Computed values

| Compound | Symmetry | System | Functional | Remark | ω_max(Γ) [1/cm] | measured |
|---|---|---|---|---|---|---|
| ZnO | F-43m | - | PBE | without LO-TO splitting | 365 | ZnO (P63mc): highest zone-centre phonon = 552 cm⁻¹ (the silent B1 mode, at 10 K, by inelastic neutron scattering, on a single crystal) |
| tetragonal LiLaMo2O8 | I-4 | - | SevenNet-0 (machine-learned potential) | without LO-TO splitting | 841 | - |
| trigonal Te | P3121 | -0.8% biaxial strain in the (0001) plane | PBE+D3(BJ) | without LO-TO splitting | 127 | unstrained Te (crystalline tellurium (helical chains), P3121): highest zone-centre phonon = 144 cm⁻¹ (Raman spectroscopy) |
| tetragonal PtAu | P4/mmm | +0.5% biaxial strain in the (110) plane | PBE | without LO-TO splitting | 162 | - |
| CdHgZn2S4 | P3m1 | - | PBE | without LO-TO splitting | 320 | - |
| tetragonal KLaHf2O6 | P4/mmm | at 6 GPa | MACE-MPA-0+D3(BJ) (machine-learned potential) | without LO-TO splitting | 828 | - |
| trigonal WMoB | P3m1 | - | PET-OMat-S (machine-learned potential) | without LO-TO splitting | 680 | - |
| orthorhombic RbInPdO3 | Imm2 | - | MACE-MPA-0 (machine-learned potential) | without LO-TO splitting | 568 | - |
| trigonal YLuO3 | P3m1 | +0.8% uniaxial strain along [0001] | PBEsol | without LO-TO splitting | 525 | - |
| tetragonal ordered Hf0.5Zr0.5O2 | P-4m2 | +0.8% biaxial strain in the (001) plane | PBEsol | without LO-TO splitting | 647 | - |
| orthorhombic ordered In0.2Ga0.8As | Imm2 | - | SevenNet-l3i5 (machine-learned potential) | without LO-TO splitting | 233 | - |
| rhombohedral ordered Li0.5Na1.5O | R-3m | - | SevenNet-l3i5 (machine-learned potential) | without LO-TO splitting | 755 | - |
| tetragonal Mg2PbSbBr3 | P4/mmm | - | PET-OMat-S (machine-learned potential) | without LO-TO splitting | 207 | - |
| tetragonal Cd4GeS3Te2 | I4mm | - | MACE-MPA-0 (machine-learned potential) | without LO-TO splitting | 292 | - |
| WSe2 | - | atomically thin sheet | PET-MAD-S 1.6 (machine-learned potential) | without LO-TO splitting | 305 | - |
| TiNbN2 | P-6m2 | - | PBEsol | without LO-TO splitting | 635 | - |
| cubic perovskite BaZrO3 | - | +3% biaxial strain in the (001) plane | MACE-MPA-0 (machine-learned potential) | without LO-TO splitting | 496 | unstrained BaZrO3 (cubic perovskite, Pm-3m): highest zone-centre phonon = 516 cm⁻¹ (single crystal, infrared reflectivity with Kramers-Kronig analysis) |
| monoclinic SnPI | Cm | - | PBEsol | without LO-TO splitting | 329 | - |
| Ti2Ta | P3m1 | - | PET-MAD-S 1.6 (machine-learned potential) | without LO-TO splitting | 267 | - |
| spinel ZnCr2O4 | - | -1.2% biaxial strain in the (001) plane | PBEsol | not the ground state; without LO-TO splitting | 670 | unstrained ZnCr2O4 (cubic spinel, Fd-3m): highest zone-centre phonon = 688 cm⁻¹ (single crystal, 300 K, Raman scattering) |
| tetragonal GeSi5 | I-4m2 | at 2 GPa | GFN1-xTB (tight binding) | without LO-TO splitting | 458 | - |
| tetragonal HfZrGeTiO8 | I-4 | - | SevenNet-0 (machine-learned potential) | without LO-TO splitting | 727 | - |
| PtPdGa2 | P4/mmm | - | PBE | without LO-TO splitting | 175 | - |
| PbZnO2 | P4/nmm | +1% biaxial strain in the (001) plane | PBE+D3(BJ) | without LO-TO splitting | 491 | - |